InBPAs [P3m1, trigonal]; GGA-PBEsol; compression modulus 83 GPa
B2 CoFe [Pm-3m]; HSE; DOS within ~0.4 eV of EF 0.157 states/eV per atom; spin polarization P close to the Fermi level 71.98 %; largest atomic spin magnetic moment 3.334 Bohr magnetons; vs lab value: ordered moment 3 μB (B2, for Fe, ordered alloy, approximate value, polarised neutron diffraction)
potassium yttrium iron oxide (KY2FeO6) [R-3, rhombohedral]; GGA-PBEsol; net magnetization 0.30 μB/atom
lutetium nickel oxide (Lu3Ni2O6) [I4/mmm, tetragonal], cell parameters taken from La3Ni2O6; GGA-PBEsol; average nearest-neighbor distance ⟨dNN⟩ 2.109 angstrom; mean radius of the first coordination shell around the lutetium site 2.361 angstrom
PtCdAgZn [P4mm]; AM05 (remark: doubtful); Fermi-surface average of vF 8.322 10⁵ m/s
B2NP [P-4m2, tetragonal], (110) in-plane biaxial strain of +2.4%; r²SCAN; calculated VBM–CBM gap 1.21 eV
InGa3As2N2 [Pm]; r²SCAN; average bond length from As to its 4 closest atoms 2.462 angstrom; average bond length from N to its 4 closest atoms 2.071 angstrom
LaAg2Pt3 intermetallic [Cmmm, orthorhombic]; HSEsol; mean atomic volume 19.0 Å^3/atom
BiSbAlS4Br [Cm, monoclinic]; SevenNet-l3i5+D3(BJ) (machine-learned potential); enthalpy of formation -0.77 eV atom⁻¹
Na2AgAsTe4 [I-4, tetragonal]; GGA-PBEsol (remark: doubtful: the gap is so narrow that the bands may be inverted); hole effective mass (harmonic mean over directions) 0.566 m_e
Cs3RbLi2P2 [Pm]; GGA-PBEsol; enthalpy of formation -0.37 eV atom⁻¹
Au [Fm-3m], -1.5% biaxial strain in the (111) plane; r²SCAN; DOS within ~0.2 eV of EF 0.269 states/eV per atom; Fermi-surface average of vF 14.30 10⁵ m/s; ħω_p (directional average) 9.179 eV; ħω_p,ab 9.234 eV; ωp ∥ c 9.066 eV; direction-averaged ρλ 8.471 10⁻¹⁶ Ω m²; vs lab value: unstrained Au (Fm-3m): plasma energy 9.03 eV (Drude fit by eye to infrared optical constants), plasma energy 9.02 eV (Drude fit to measurements, epsilon infinity taken as 1), plasma energy 9 eV
zinc-blende ZnSe [F-43m], +1.5% uniaxial strain along [001]; r²SCAN+D3(BJ)-ATM; lowest zone-center optical phonon frequency (negative if imaginary) 206.7 cm^-1; one-third of the trace of the high-frequency dielectric tensor 6.401; directionally averaged long-wavelength refractive index 2.530; vs lab value: unstrained ZnSe (F-43m): refractive index 2.42 (at 7000 nm); unstrained ZnSe (zincblende, F-43m): electronic permittivity 6.1
platinum diarsenide (PtAs2) [C2/c, monoclinic]; TASK; average electron effective mass 0.30 m_e
CaSn2Sb [P4/mmm]; PET-OMat-S (machine-learned potential); C44 10.05 GPa; Poisson's ratio (Hill) 0.385; longitudinal wave velocity of the polycrystalline aggregate 3.107 km/s; vt (polycrystal) 1.345 km/s; elastic-constant Debye temperature TD 149.5 K
Pd3Pt2AuIn6 intermetallic [Immm, orthorhombic]; r²SCAN (remark: doubtful); mixing enthalpy with respect to Fm-3m PdPtIn2 and Fm-3m PdAuIn2 -2.657 meV atom⁻¹
HfPdGa intermetallic [P-6m2, hexagonal]; r²SCAN; bulk resistivity × MFP, c direction 5.245 10⁻¹⁶ Ω m²
Ba2MgCdGa6 intermetallic [C222, orthorhombic]; WC; DOS within ~0.4 eV of EF 0.355 states/eV per atom
niobium indium carbide (Nb2InC) [R3m, rhombohedral]; rSCAN; calculated VBM–CBM gap 0.00 eV; vs lab value: Nb2InC (P63/mmc): band gap 0 eV (a metal, no gap)
mercury zinc tin arsenide (HgZnSn2As4) [I-4, tetragonal]; PET-OMAD-S (machine-learned potential); C44 33.55 GPa; Poisson's ratio (Hill) 0.306; longitudinal wave velocity of the polycrystalline aggregate 3.761 km/s; vt (polycrystal) 1.989 km/s; elastic-constant Debye temperature TD 222.0 K
copper nickel oxide (CuNiO2) [C2/m, monoclinic], (001) in-plane biaxial strain of -1%; GGA-PBEsol; net magnetization 0.25 μB/atom
zirconium nickel antimonide (Zr2NiSb) [Amm2, orthorhombic]; OFR2; calculated VBM–CBM gap 0.00 eV
Ge2PtSe3S3 [Cm, monoclinic]; r²SCAN+rVV10; mean atomic volume 21.3 Å^3/atom
InGa3PSb3 [P3m1]; r²SCAN; lowest zone-center optical phonon frequency (negative if imaginary) 33.36 cm^-1